DFT results

[LAK] SiSn (space group R-3m): N(E) within ~0.2 eV of EF = 0.144 states/eV per atom
[LDA] HfNb3Al2C2 (space group P3m1): N(E) within ~0.2 eV of EF = 0.372 states/eV per atom
[GGA-PBEsol] Li₂CoGeO₄ (space group P2/m, monoclinic): N(E) within ~0.2 eV of EF = 0.363 states/eV per atom, spin polarization ratio near the Fermi energy = -99.22 %, maximum site-projected spin moment = 2.474 μB
[r²SCAN] rock-salt YS (space group Fm3̄m, cubic): N(E) within ~0.2 eV of EF = 0.445 states/eV per atom, Fermi-surface average of vF = 8.948 10⁵ m/s, GH = 47.74 GPa, Hill Young's modulus EH = 123.6 GPa, elastic stiffness constant C11 = 241.0 GPa, elastic stiffness constant C12 = 29.54 GPa [observed: shear modulus 48.88 GPa (NaCl type, polycrystal), Young's modulus 125.5 GPa (single crystal, isotropic average of ultrasonic single-crystal elastic constants), C11 250 GPa, C12 20 GPa]
[revTPSS] Nd₂AlGaO₆ (space group R3̄, rhombohedral), under biaxial strain of +3% in the (0001) plane, other dimensions fixed: N(E) within ~0.2 eV of EF = 1.448 states/eV per atom, spin polarization ratio near the Fermi energy = 100 %, maximum site-projected spin moment = 2.844 μB
[GGA-PBEsol] rock-salt SiC: N(E) within ~0.2 eV of EF = 0.140 states/eV per atom, GH = 217.6 GPa, Hill Young's modulus EH = 509.4 GPa, elastic stiffness constant C11 = 426.5 GPa, elastic stiffness constant C12 = 173.5 GPa, elastic stiffness constant C44 = 312.8 GPa [observed: SiC (phase not stated): shear modulus 169 GPa (296 K, listed among synthetic fibers); SiC (α, P63mc): Young's modulus 410 GPa (ceramic)]
[GGA-PBEsol] Yb₃SnO (space group Pm3̄m, cubic): N(E) within ~0.2 eV of EF = 0.046 states/eV per atom, GH = 60.59 GPa, Hill Young's modulus EH = 141.7 GPa, elastic stiffness constant C11 = 152.2 GPa, elastic stiffness constant C12 = 31.20 GPa, elastic stiffness constant C44 = 60.63 GPa
[GGA-PBE] ordered W₀.₅Mo₀.₅Te₂, ultrathin sheet, -0.75% in-plane biaxial strain: N(E) within ~0.2 eV of EF = 0.198 states/eV per atom
[GGA-PBEsol] Hf₄N₃ (space group I4/mmm, tetragonal): N(E) within ~0.2 eV of EF = 0.424 states/eV per atom
[r²SCAN] CuO (space group P42/mmc), +1.6% biaxial strain in the (001) plane, other dimensions held: N(E) within ~0.2 eV of EF = 0.537 states/eV per atom, Fermi-surface average of vF = 3.070 10⁵ m/s, mean in-plane stress σ∥ (positive = tensile) = 4.616 GPa
[WC] CuAl (space group Pm3̄m, cubic): N(E) within ~0.2 eV of EF = 0.347 states/eV per atom, Fermi-surface average of vF = 8.410 10⁵ m/s
[MS2] ZrAl3-type Pd3Tl (space group I4/mmm), +0.5% biaxial strain in the (110) plane (remark: doubtful): N(E) within ~0.2 eV of EF = 0.376 states/eV per atom
[GGA-PBEsol] L12 HfAl3 (space group Pm-3m): N(E) within ~0.2 eV of EF = 0.447 states/eV per atom, GH = 68.48 GPa, Hill Young's modulus EH = 170.4 GPa, elastic stiffness constant C11 = 186.7 GPa, elastic stiffness constant C12 = 73.04 GPa, elastic stiffness constant C44 = 77.59 GPa
[LDA] CoB (space group Pnma, orthorhombic), biaxially strained by -2.25% in the (001) plane (remark: doubtful): N(E) within ~0.2 eV of EF = 0.128 states/eV per atom
[GGA-PBEsol] Co3NiSn4 (space group R3): N(E) within ~0.2 eV of EF = 0.490 states/eV per atom
[GGA-PBEsol] B1 InN (remark: doubtful): N(E) within ~0.2 eV of EF = 0.017 states/eV per atom
[GGA-PBE] antifluorite Mg₂Pb: N(E) within ~0.2 eV of EF = 0.110 states/eV per atom
[GGA-PBEsol] cubic Laves phase LaAl2 (space group Fd-3m), at 4.5 GPa: N(E) within ~0.2 eV of EF = 0.598 states/eV per atom
[LDA] PrMn3C2 (space group P6/mmm) (remark: doubtful): N(E) within ~0.2 eV of EF = 1.511 states/eV per atom
[revPBE] Ga₂Al₂N₃As (space group Cm, monoclinic): N(E) within ~0.2 eV of EF = 0.047 states/eV per atom
[GGA-PBEsol] CoNiSi2 (space group Pmm2), +3% shear strain between [001] and [010]: N(E) within ~0.2 eV of EF = 0.412 states/eV per atom, Fermi-surface average of vF = 3.620 10⁵ m/s, spin polarization ratio near the Fermi energy = -24.41 %, maximum site-projected spin moment = 0.281 μB
[GGA-PBEsol] ZrAgZnC₂ (space group I4̄m2, tetragonal): N(E) within ~0.2 eV of EF = 0.420 states/eV per atom
[TPSS] CoVTe₄ (space group Cmmm, orthorhombic): N(E) within ~0.2 eV of EF = 0.919 states/eV per atom
[rSCAN] TiCrP (space group P6̄2m, hexagonal), pressure: 15 GPa: N(E) within ~0.2 eV of EF = 0.452 states/eV per atom